DFT results

When Cd₄CrAlO₇ (P6₃/mmc) is calculated with DFT (r2SCAN), the net spin moment is 0.23 μB per atom. We ran DFT (PBEsol) on FeCoPdNi (Pmmm) and found that its net spin moment is 1.38 μB per atom. Experiment gives Fe0.25Co0.25Ni0.25Pd0.25 (alloy, Fm-3m) a saturation moment per atom of 1.478 μB (magnetization isotherm at 50 K). When Mn₄Si₃Sb₅ (P4̄m2) is calculated with DFT (PBE), the net spin moment is 0.74 μB per atom. We ran DFT (PBEsol) on Sr₂ZrRuO₆ (P4/mmm) (remark: doubtful) and found that its net spin moment is 0.19 μB per atom.